- cristobalite-type BAsO4 in I-4: DFT (PBEsol) unit cell dimension a 4.523 Å, lattice constant c 6.809 Å, crystal density 3.570 g/cm^3, average distance from each atom to its closest neighbor 1.513 Å, minimum nearest-neighbour distance 1.473 Å [lab value: a = 4.467, c = 6.79 Å (tetragonal), density = 3.64 g/cm³]
- GeSi₅ in P-1, triclinic, Sn dopant on a Ge site, 1 out of 4: DFT (PBE) unit cell dimension a 3.926 Å, length of lattice vector b 6.802 Å, lattice constant c 10.36 Å, ⟨dNN⟩ (dopant site, 4-fold coordination) 2.548 Å, atomic volume change ΔΩ/Ω0 2.047 %
- ilmenite potassium metaantimonate, Ca dopant on a K site, 1 out of 8: DFT (r2SCAN) unit cell dimension a 5.454 Å, lattice constant c 17.75 Å, ⟨dNN⟩ (dopant site, 6-fold coordination) 2.577 Å, atomic volume change ΔΩ/Ω0 -0.989 %
- B11 TiAg in P4/nmm: DFT (PBEsol) unit cell dimension a 2.872 Å, lattice constant c 8.040 Å [lab value: a = 4.11 Å (tP4)]
- hafnium germanide Hf₃Ge₂ in P4/mbm, tetragonal, Sn dopant on a Ge site, 1 out of 12: DFT (PBEsol) unit cell dimension a 7.139 Å, lattice constant c 3.665 Å, ⟨dNN⟩ (dopant site, 9-fold coordination) 2.846 Å, atomic volume change ΔΩ/Ω0 1.420 %
- vanadium niobium oxide VNbO₄ in P-42₁m, tetragonal: DFT (PBEsol) unit cell dimension a 4.680 Å, lattice constant c 5.892 Å, crystal density 5.349 g/cm^3, average distance from each atom to its closest neighbor 1.964 Å, minimum nearest-neighbour distance 1.941 Å
- scheelite-type sodium perrhenate, N dopant on an O site, 6.25% N substitution: DFT (r2SCAN) unit cell dimension a 5.337 Å, lattice constant c 11.67 Å, mean nearest-neighbor distance dNN of the dopant site 1.791 Å, atomic volume change ΔΩ/Ω0 0.474 %
- rhombohedral NaAsF6 in R-3: DFT (PBEsol) unit cell dimension a 5.297 Å, lattice constant c 14.22 Å [lab value: a = 5.336, c = 13.979 Å (powder XRD)]
- SnPb₃ intermetallic in Cm, monoclinic: DFT (PBE) unit cell dimension a 8.524 Å, length of lattice vector b 4.908 Å, lattice constant c 8.553 Å, crystal density 7.283 g/cm^3, average distance from each atom to its closest neighbor 2.992 Å, Pb–neighbour distance averaged over the 4 closest atoms 3.024 Å
- ZrCoBi intermetallic in F-43m, cubic, Sn dopant on a Bi site, 1 out of 8: DFT (PBEsol) unit cell dimension a 6.133 Å, ⟨dNN⟩ (dopant site, 4-fold coordination) 2.642 Å, atomic volume change ΔΩ/Ω0 -0.331 %
- Ti4AlN3 in P63/mmc, As substituting for N (site 1 of 2), 16.7% As: DFT (PBE) unit cell dimension a 3.015 Å, lattice constant c 24.99 Å, ⟨dNN⟩ (dopant site, 6-fold coordination) 2.712 Å, atomic volume change ΔΩ/Ω0 8.010 %
- rock-salt sodium fluoride: DFT (PBEsol) unit cell dimension a 4.633 Å [lab value: a = 4.62 Å (298 K, x-ray diffraction)]
- Ti2HfCN2 in Immm, Bi substituting for Ti, 25% Bi: DFT (r2SCAN) unit cell dimension a 3.218 Å, length of lattice vector b 4.557 Å, lattice constant c 9.595 Å, ⟨dNN⟩ (dopant site, 6-fold coordination) 2.410 Å, atomic volume change ΔΩ/Ω0 11.58 %
- trigonal Se in P3221: PBE+D3(BJ) unit cell dimension a 4.040 Å, lattice constant c 5.135 Å [lab value: a = 4.36 Å (hexagonal, 298 K)]
- FeCoPdNi intermetallic in Pmmm, orthorhombic: DFT (PBEsol) unit cell dimension a 3.567 Å, length of lattice vector b 3.584 Å, lattice constant c 3.690 Å
- ordered W₀.₅Mo₀.₅SeTe, freestanding sheet: DFT (r2SCAN) unit cell dimension a 3.438 Å, length of lattice vector b 5.956 Å, average distance from each atom to its closest neighbor 2.601 Å, thickness between the outermost atoms 3.459 Å, Se–neighbour distance averaged over the 3 closest atoms 2.552 Å